* Co₄GaAlSn₂ [Pmmm, no. 47]: HSE06 hybrid DFT (remark: doubtful; without LO-TO splitting) highest optical phonon frequency at Γ 292 cm⁻¹
* TeO2 [Ima2]: DFT (PBEsol) (remark: without LO-TO splitting) highest optical phonon frequency at Γ 754 cm⁻¹ [experiment: TeO2 (alpha-TeO2 tetragonal, P41212): highest zone-centre phonon = 784 cm⁻¹ (single crystal, polarized Raman)]
* SrCaAuSb [F4̄3m, no. 216]: DFT (PBEsol) (remark: without LO-TO splitting) highest optical phonon frequency at Γ 153 cm⁻¹
* C40 VSi₂, +1% biaxial strain in the (11-20) plane: r2SCAN meta-GGA (remark: without LO-TO splitting) highest optical phonon frequency at Γ 412 cm⁻¹
* TaNb₃C₂As₂ [P3m1, no. 156]: PET-OMat-S (machine-learned potential) (remark: without LO-TO splitting) highest optical phonon frequency at Γ 610 cm⁻¹
* PdCuAsO [P4/nmm, no. 129]: HSE06 hybrid DFT (remark: without LO-TO splitting) highest optical phonon frequency at Γ 533 cm⁻¹
* AgLa₃Y₂ [P4/mmm, no. 123]: SevenNet-0 (machine-learned potential) (remark: without LO-TO splitting) highest optical phonon frequency at Γ 99 cm⁻¹
* Sr₂MgAlIn₂ [Cm, no. 8], +2.25% uniaxial strain along [010], other dimensions held: DFT (PBEsol) (remark: without LO-TO splitting) highest optical phonon frequency at Γ 226 cm⁻¹